Simulation summary

Formula & Symmetry & Case & Method & Remark & Result & experimental value \\
\hline
ordered K$_{1.5}$Na$_{0.5}$SO$_4$ & P$\bar{3}$m1 & - & PBE+D3(BJ) & doubtful: it includes the strain energy of another functional's geometry & energy of formation -1.98 eV per atom & - \\
ordered Ga$_{0.5}$Al$_{0.5}$P$_{0.5}$Sb$_{0.5}$ & P3m1 & neutral P$_{Ga}$, 36-atom cell, from the pure elements & GGA-PBEsol & - & defect formation energy 1.95 eV & - \\
lithium tin arsenide LiSn$_2$As$_2$ & - & (11$\bar{2}$0)-oriented film, about 8 Å thick & r²SCAN & - & work function 4.13 eV & - \\
sodium lithium rhodium oxide Na$_2$LiRh$_3$O$_6$ & C2/m & P$_{O}$ (site 2 of 2), 1 in 18 & r²SCAN & - & net spin moment of the cell 1 μB; largest spin moment on one atom 0.143 μB & - \\
Cs2TeBrCl5 & I4mm & - & GGA-PBEsol & - & longitudinal speed of sound in a polycrystal 2.288 km/s; transverse speed of sound in a polycrystal 1.299 km/s; elastic Debye temperature 135.0 K & - \\
moncheite (platinum ditelluride) & - & - & GGA-PBE & doubtful & density of states within about 0.4 eV of the Fermi level 0.375 states/eV per atom & - \\
layered hexagonal AlN & P63/mmc & (10-10) surface, 11.5 Å film & PBE+D3 & - & theoretical band gap 1.74 eV & bulk AlN (wurtzite, P63mc): band gap 6.2 eV (298 K) \\
Mn2PdNi & P4/mmm & - & PET-OMat-S (machine-learned potential) & - & bulk modulus 132 GPa & - \\
Al2TeSe & R3m & sheet, 2 layers & PBE+D3(BJ) & doubtful & ionization potential 5.08 eV & - \\
zirconium ruthenium oxide ZrRuO$_4$ & Cmmm & - & HSE06+D3(BJ)-ATM & - & theoretical widest gap near the Fermi level 1.853 eV; theoretical gap between filled and empty levels 1.853 eV; largest spin moment on one atom 1.227 μB & - \\
HgSiN2 & P3m1 & (11-20) surface, 4.7 Å film & GGA-PBE & doubtful: the cells may differ in a second way, such as a distortion that only some of them made, so their differences needn't come from the stated change & mean distance to the nearest neighbour 1.884 Å; distance between the film's outermost nuclei 4.289 Å; shortest distance between two atoms 1.732 Å & - \\
NbWCN (11$\bar{2}$0) & P3m1 & 7.3 Å film & r2SCAN+SOC & doubtful: it includes the strain energy of another functional's geometry & surface energy 3.46 J/m² & - \\
Heusler LiPd$_2$Ga (110) & Fm$\bar{3}$m & 6.3 Å film & DFT-LDA & doubtful & density of states within about 0.2 eV of the Fermi level 0.267 states/eV per atom & - \\
NaCl-type cesium chloride (110) & - & 22.5 Å film & GGA-PBEsol & - & ionization potential 5.48 eV & CsCl (Pm-3m): ionisation energy 7.71 eV (photoelectric threshold) \\
Hf$_2$Sn$_6$PS$_{15}$ & C2/m & middle pair & HSE & - & theoretical widest gap near the Fermi level 0.984 eV; theoretical gap between filled and empty levels 0.984 eV; net spin moment of the cell 2 μB; largest spin moment on one atom 0.307 μB & - \\
barium chromium arsenide BaCr$_2$As$_2$ & I4/mmm & - & GGA-PBE & not the ground state & density of states within about 0.2 eV of the Fermi level 0.726 states/eV per atom; spin polarisation near the Fermi level -26.02 %; largest spin moment on one atom 2.328 μB & ordered moment 1.88 μB (ThCr2Si2 type tetragonal, for Cr, 2 K, powder neutron diffraction) \\